Simulation summary

When Cd3Se2Te (space group Cmc2_1) (ε_[100] = -1.2%, uniaxial) is calculated with PET-OMAD-S+D3(BJ) (machine-learned potential), the lowest optical phonon at the zone centre (negative if imaginary) is 25.50 cm⁻¹.

When Ca3SnCl8 (space group P3m1) is calculated with vdW-DF-cx, the hole mass (harmonic mean over directions) is 4.193 m_e.

When ordered CdSnAs0.5P1.5 (space group P1) is calculated with PET-OMAD-S (machine-learned potential), the volume is 25.7 Å³ per atom.

We ran SevenNet-0+D3(BJ) (machine-learned potential) on TaAs (space group I4_1md) (ε_biax = -0.75% in the (001) plane) (remark: without LO-TO splitting) and found that its top optical phonon is 232 cm⁻¹. In the lab, unstrained TaAs (non-centrosymmetric body-centred tetragonal, I41md) shows a highest zone-centre phonon of 260.9 cm⁻¹ (single crystal, 300 K, polarized Raman scattering).

We ran GGA-PBE on Ga3Al4P4As3 (space group R3m) and found that its hole mass (harmonic mean over directions) is 0.213 m_e.

When BiAgO2 (space group R-3m) is calculated with HSEsol, the calculated band gap is 1.77 eV.

When ZrSi5C6 (space group P3m1) is calculated with GGA-PBE, the calculated band gap is 0.93 eV.

We ran SevenNet-0 (machine-learned potential) on Au2AgSn3 (space group R-3c) and found that its volume is 23.9 Å³ per atom.

When CdSbGaS4 (space group I-4) is calculated with GGA-PBE, the hole mass (harmonic mean over directions) is 0.805 m_e.

When ordered GeSe0.25S0.75 (space group Pm-3m) is calculated with GGA-PBEsol, the density is 4.915 g/cm³, the lattice constant a is 5.398 Å and the mean distance from the Ge site to its 6 nearest neighbours is 2.699 Å.

We ran GGA-PBEsol on LaYAl2O6 (space group I-42m) ([110] axis strained by +2.4%, remaining dimensions unchanged) and found that its calculated band gap is 3.61 eV.

We ran LDA on Si2CGe (space group Cm) (ε_[100] = +2.4%, uniaxial) and found that its density of states within about 0.4 eV of the Fermi level is 0.159 states/eV per atom, its energy relative to the unstrained cell is 5.507 meV/atom and its uniaxial stress, positive in tension is 4.445 GPa.

We ran r²SCAN+rVV10 on Ge2Al2O5 (space group P-3m1) and found that its density is 4.734 g/cm³, its mean distance to the nearest neighbour is 2.051 Å, its lattice constant a is 2.954 Å, its lattice constant c is 12.96 Å and its mean distance from the Al site to its 3 nearest neighbours is 1.822 Å.

When Pb2TiSnO6 (space group Amm2) (+6.75% shear deformation between [001] and [010]) is calculated with GGA-PBE, the mean electron mass is 0.44 electron masses.

We ran r²SCAN on GeTiO4 (space group Cmmm) (using the GeSiO4 cell parameters) and found that its hole mass (harmonic mean over directions) is 1.378 m_e.

We ran GGA-PBE on In5NP3As (space group P1) (P1 order) and found that its energy of formation is -0.10 eV per atom.